Computed values

With r2SCAN+D4, we obtain for perovskite potassium trifluoromagnesate [Pm3̄m] (remark: without LO-TO splitting) a top zone-centre optical mode of 481 cm⁻¹. In the lab, it shows a highest zone-centre phonon of 456.7 cm⁻¹ (single crystal, infrared reflectivity at room temperature).
With PET-MAD, harmonic, on a structure that the potential relaxed and DFT didn't, we obtain for vanadium aluminium carbide MAX phase (remark: without LO-TO splitting) a top zone-centre optical mode of 698 cm⁻¹.
With r2SCAN, harmonic, we obtain for dodecacalcium hepta-aluminate [I4̄] (remark: without LO-TO splitting) a top zone-centre optical mode of 933 cm⁻¹.
With HSE06+D3, we obtain for disilver tungstate [Pnn2] (remark: without LO-TO splitting) a top zone-centre optical mode of 933 cm⁻¹. When Ag2WO4 (Fd-3m) is measured, the highest zone-centre phonon is 912 cm⁻¹ (powder, micro-Raman).
With PBE+D3, we obtain for rock-salt manganous oxide (remark: D3 may have made this false; without LO-TO splitting) a top zone-centre optical mode of 151 cm⁻¹. Experimentally, MnO (Fm-3m) has a highest zone-centre phonon of 293.6 cm⁻¹ (rhombohedrally distorted rock salt, type-II antiferromagnetic, single crystal, 4.3 K, inelastic neutron scattering).
With AM05, we obtain for rock-salt PbTe [Fm-3m] (remark: without LO-TO splitting) a top zone-centre optical mode of 36 cm⁻¹. Experimentally, PbTe (Fm-3m) has a highest zone-centre phonon of 31.69 cm⁻¹ (300 K, zone-centre TO phonon).
Calculations on hcp zinc metal [P6₃/mmc] with DFT-PBEsol (remark: without LO-TO splitting) yield a top zone-centre optical mode of 159 cm⁻¹. Experimentally, Zn (P63/mmc) has a highest zone-centre phonon of 4.57 THz, or 152 cm⁻¹ (hcp, 80 K, Γ3+ mode).
With r2SCANh, we obtain for lithium trivanadate [P2₁/m] (remark: without LO-TO splitting) a top zone-centre optical mode of 1095 cm⁻¹.
Calculations on Ruddlesden-Popper Sr2TiO4 [I4/mmm] with PET-MAD, harmonic, on a structure that the potential relaxed and DFT didn't (remark: without LO-TO splitting) yield a top zone-centre optical mode of 564 cm⁻¹. In experiments on Sr2TiO4 (I4/mmm), the highest zone-centre phonon is 578 cm⁻¹ (powder, Raman).
With r2SCANh, we obtain for zinc-blende gallium monoarsenide [F4̄3m] (remark: without LO-TO splitting) a top zone-centre optical mode of 269 cm⁻¹. Measurements on it find a highest zone-centre phonon of 269.1 cm⁻¹ (polycrystal, 295 K, micro-Raman).
With rVV10, we obtain for V₂GeC MAX phase (remark: without LO-TO splitting) a top zone-centre optical mode of 656 cm⁻¹.
Calculations on beta-gallium mononitride with OFR2 (remark: without LO-TO splitting) yield a top zone-centre optical mode of 541 cm⁻¹. Experiment gives GaN (F-43m) a highest zone-centre phonon of 552 cm⁻¹.
Calculations on rock-salt CaS [Fm-3m] with vdW-DF2 (remark: without LO-TO splitting) yield a top zone-centre optical mode of 210 cm⁻¹. Experiment gives CaS (Fm-3m) a highest zone-centre phonon of 232 cm⁻¹ (infrared spectroscopy).
Calculations on wurtzite InN [P63mc] with revPBE+D3 (remark: without LO-TO splitting) yield a top zone-centre optical mode of 559 cm⁻¹. When InN (F-43m) is measured, the highest zone-centre phonon is 457 cm⁻¹ (film, Raman scattering).
Calculations on Nb₂CAs MAX phase with vdW-DF3-opt2 (remark: without LO-TO splitting) yield a top zone-centre optical mode of 615 cm⁻¹.
Calculations on NaCl-type ytterbium(II) sulfide with DFT-HSE06 (remark: without LO-TO splitting) yield a top zone-centre optical mode of 185 cm⁻¹. When it is measured, the zone-centre TO phonon is 199 cm⁻¹ (IR).
With PET-OMat, harmonic, on a structure that the potential relaxed and DFT didn't, we obtain for Mg3Al2Si3O12 [Ia-3d] (remark: without LO-TO splitting) a top zone-centre optical mode of 1024 cm⁻¹.
Calculations on scheelite-type calcium wolframate with SCAN (remark: without LO-TO splitting) yield a top zone-centre optical mode of 935 cm⁻¹. Measurements on CaWO4 (I41/a) find a highest zone-centre phonon of 912 cm⁻¹ (scheelite, quoted from earlier observation).
Calculations on HgCr2S4 [Fd-3m] with revPBE+D3 (remark: D3 may have made this false; without LO-TO splitting) yield a top zone-centre optical mode of 386 cm⁻¹.
Calculations on zinc cobaltite [Fd3̄m] with rev-vdW-DF2 (remark: without LO-TO splitting) yield a top zone-centre optical mode of 696 cm⁻¹. In the lab, ZnCo2O4 (spinel, Fd-3m) shows a highest zone-centre phonon of 686.31 cm⁻¹ (A1g, highest Raman mode, cation-disordered electrodeposited film, Raman spectroscopy).
Calculations on triniobium octabromide [R3̄m] with SCAN (remark: without LO-TO splitting) yield a top zone-centre optical mode of 305 cm⁻¹. In experiments on it, the highest zone-centre phonon is 310 cm⁻¹ (300 K, polarized Raman scattering).
With DFT-HSE06, we obtain for ZrSnS₃ [Pnma] (remark: without LO-TO splitting) a top zone-centre optical mode of 340 cm⁻¹. As measured, ZrSnS3 (Pnma) has a highest zone-centre phonon of 331.5 cm⁻¹ (single crystal, 5 K, Raman).
With PBEsol, harmonic, on the crystal relaxed again in that, we obtain for fluorite ceric oxide (remark: without LO-TO splitting) a top zone-centre optical mode of 434 cm⁻¹. As measured, it has a highest zone-centre phonon of 462 cm⁻¹ (cubic fluorite, powder, Raman spectroscopy).
Calculations on 3R-copper(I) gallium oxide with optB88-vdW (remark: without LO-TO splitting) yield a top zone-centre optical mode of 686 cm⁻¹. Experimentally, it has a highest zone-centre phonon of 729 cm⁻¹ (rhombohedral delafossite, Raman spectroscopy).